First-principles data

According to r2SCAN meta-GGA, Pr2Fe2Si2C (C2/m) has a V/N of 18 Å³ per atom.

According to r2SCAN meta-GGA, Mg3Te2Se (Cc) has a magnetic moment per atom of 0.0 μB per atom.

According to r²SCAN+rVV10, Cs4SrSn3Se9 (R3) has a magnetic moment per atom of 0.0 μB per atom.

According to r2SCAN meta-GGA, Fe5Ga2Si (R-3m) (no spin) has a theoretical bandgap of 0.0 eV.

According to r2SCAN meta-GGA, the (0001) surface of Ba3Ti3O6(BO3)2 (P-62m) has a VBM depth below vacuum of 4.7 eV.

At the r2SCAN meta-GGA level, Fe5Pt3 (Cmmm) shows a density of 13.22 g/cm3, a formation energy with respect to competing phases of 32 meV per atom, an atomisation energy per atom of 5.29 eV per atom and a DOS at the Fermi level of 0.55 per eV per atom.

According to PBEsol+DMFT at 600 K with a fixed double counting, paramagnetic, Fe4Pt (R-3m) (double counting: fixed, bands: pbesol, kelvin: 600) has a PM-state E_gap (DMFT) of 0.0 eV, a maximum persistent local moment μ_loc (one Cartesian component, paramagnetic DMFT) of 2.37 μB and a maximum DMFT instantaneous local moment √⟨m_z²⟩ of 2.66 μB.

At the r²SCAN+rVV10 level, InGaAsP (R3m) shows a density of 5.03 g/cm3, a formation energy with respect to competing phases of 88 meV per atom and an atomisation energy per atom of 3.42 eV per atom.

According to r2SCAN meta-GGA, Ca2Cu2Si (C2/c) has a ΔHf of -0.3 eV per atom.

At the r2SCAN meta-GGA level, a (21-31)-oriented CaRh3B2 surface (P6/mmm) shows a workfunction of 3.7 eV.

At the AFQMC on cohesion (against r²SCAN) level, MgPtO3 (R3c) shows a cohesive energy correction ΔE_coh from AFQMC of -0.07 eV per atom.

According to HSE06 hybrid DFT, Ca2NdNbO6 (P21) (remark: 4f levels left out) has a theoretical bandgap of 5.4 eV.

At the r2SCAN meta-GGA level, a (111)-oriented Ba2AuBi surface (Fm-3m) shows a VBM depth below vacuum of 2.9 eV.

At the HSE06 hybrid DFT level, CaMg2N2 (P-3m1) shows a theoretical bandgap of 3.2 eV. In experiments on it, the band gap is 3.2 eV (trigonal P-3m1, powder, 300 K, diffuse reflectance).

According to r2SCAN meta-GGA, a (221)-oriented L12 FePd3 surface has a surface energy of 1.8 J/m2.

According to r²SCAN+rVV10, LiErS2 (R-3m) has a B0 of 56 GPa.